Simulation summary

Compound, Space group, Functional, V/N [Å³ per atom], experiment
AuTlAs, Cmce, r2SCAN+rVV10, 24.7, -
LiFeTcO4, Imma, HSE, 10.6, -
LiTlO, "Pmmn, #59", r2SCAN+rVV10, 16.3, -
Cs₂NaNiF₆, "C2/m, #12", r2SCAN+U, 16.7, -
FeNbCl₆, "P1, #1", r2SCAN+U, 26.3, -
HfZr₂TiAl₃, "P6̄m2, #187", r²SCAN, 18.7, -
Pd₄Sn₇Bi, "R3m, #160", r²SCAN, 23.2, -
NaThAu2Ge2, P-3m1, GGA-PBE, 22.3, -
NH4PBr4, P-1, r2SCAN+D4, 19.8, -
AgZnBS₃, "C222₁, #20", r2SCANh, 17.2, -
V₇O₃, "C2/m, #12", r²SCAN, 11.1, -
ZrCl₃ (zirconium trichloride), "Cmcm, #63", r2SCAN+D4, 24.7, ZrCl3 (C2/m): volume = 40.84 Å³/atom (diffraction)
YbHfO₃, "R3c, #161", r²SCAN, 13.1, -
Li₄GeO₃(O₂), "C2/m, #12", r²SCAN, 8.1, -
K₂LiCrF₆, "P4/mmm, #123", r2SCAN+U, 13.3, -
Sr₆Ni₂ReO₁₂, "P1, #1", r2SCAN+U, 14.4, -
GaBr (gallium(I) bromide), "Pnma, #62", r2SCAN+rVV10, 26.5, -
B-vanadium pentoxide, "C2/c, #15", r2SCAN+U, 10.2, V2O5 (Pmmn): volume = 12.91 Å³/atom (diffraction)
Li₂NiGe, "P6₃/mmc, #194", r²SCAN, 14.7, -
LiVTe₂O₉, "P1̄, #2", r2SCAN+U, 12.7, -
orthorhombic perovskite KHgF₃, -, r2SCAN+rVV10, 16.9, KHgF3 (Cmmm): volume = 17.15 Å³/atom (diffraction)
NaTi₂O₄, "Pmmn, #59", r2SCAN+U, 12.6, NaTi2O4 (Pnma): volume = 10.51 Å³/atom (diffraction)
4H-CdI2, P63mc, optB86b-vdW, 35.8, CdI2 (P3m1): volume = 35.48 Å³/atom (diffraction)
NaSnN, "P6₃mc, #186", r2SCANh, 17.3, "volume = 17.44 Å³/atom (220 K, diffraction)"
MnMoBr₄, "P4̄2c, #112", r2SCAN+U+rVV10, 30.8, -
CaU₂N₄, "R3̄m, #166", r²SCAN, 16.3, -
Hf4Ni4Ir3Pt5, Cmmm, r²SCAN, 14.8, -
Sr₂SeS, "I4₁/amd, #141", r2SCAN+rVV10, 28.8, -
CoCrF₆, "P2₁/c, #14", r2SCAN+U, 11.8, -
BaSmMn₂O₅, "P4/nmm, #129", HSE, 13.3, -
Li₅O₃(O₂)₄, "Imm2, #44", r²SCAN, 9.5, -
Mn₂MoF₇, "C2, #5", r²SCAN, 13.7, -